Calculated properties

- Mg2CdZnO4 (P4/mmm, no. 123), +2% uniaxial strain along [110]: PBE volume 11 Å³/atom
- W2MoS6 (P3m1, no. 156): r²SCAN+rVV10 volume 18 Å³/atom
- ZrHfO4 (P-4m2), +2% biaxial strain in the (001) plane: PET-MAD-S 1.6 (machine-learned potential) volume 12 Å³/atom
- Ta2Nb4C3 (P-3m1, no. 164), -1.5% uniaxial strain along [1-100]: rev-vdW-DF2 (remark: doubtful: the cells may differ in a second way, such as a distortion that only some of them made, so their differences needn't come from the stated change) volume 14 Å³/atom
- PdCuNiSn (F-43m), at 2.5 GPa: PBEsol volume 14 Å³/atom
- PtPdSi2 (Pmn21, no. 31), -0.8% biaxial strain in the (001) plane: LDA volume 14 Å³/atom
- Co4HfZrSi4 (C2/m, no. 12): PET-OMat-S (machine-learned potential) volume 13 Å³/atom
- CoNiGeSi (Pm, no. 6), -2.4% uniaxial strain along [100]: PBE volume 13 Å³/atom
- Hf2WTi2N5 (Imm2, no. 44): MACE-MPA-0 (machine-learned potential) volume 11 Å³/atom
- InCuO (Cmme, no. 67), at 5 GPa: PBEsol volume 15 Å³/atom
- WPtSe2Te2 (P3m1): r²SCAN+D3(BJ) volume 23 Å³/atom
- KCaPbNbO6 (F-43m, no. 216): MACE-MPA-0 (machine-learned potential) volume 14 Å³/atom
- InBr (Pm-3m, no. 221): MACE-MPA-0 (machine-learned potential) volume 34 Å³/atom; vs expt.: InBr (Cmcm): volume = 32.67 Å³/atom (diffraction)
- LiCuIn2 (F-43m, no. 216): PBEsol volume 18 Å³/atom
- α-Ti (P63/mmc, no. 194): GFN1-xTB (tight binding) volume 18 Å³/atom; vs expt.: volume = 17.66 Å³/atom (diffraction)
- GaAlO3 (R3c, no. 161): SevenNet-0+D3(BJ) (machine-learned potential) volume 9 Å³/atom
- Ru3Ir (P-6m2, no. 187): PBEsol volume 13 Å³/atom
- Sn2GeSi (P-4m2, no. 115): r2SCAN volume 28 Å³/atom
- Cd2TeS (P-4m2): PBE volume 31 Å³/atom
- high quartz (SiO2), -2.25% uniaxial strain along [0001]: non-SCC DFTB (tight binding) volume 13 Å³/atom; vs expt.: unstrained SiO2 (P6222): volume = 13.23 Å³/atom (diffraction)
- Ni11Ge2Te4 (P4mm, no. 99), at 4 GPa: rVV10 volume 15 Å³/atom
- W2MoReTe8 (Pm, no. 6): PBE+D3(BJ) volume 24 Å³/atom
- Al4Se3S (P3m1, no. 156), -1% biaxial strain in the (0001) plane: LDA volume 23 Å³/atom
- Mn2Co3NiO6 (C2/m, no. 12): PBE+U volume 12 Å³/atom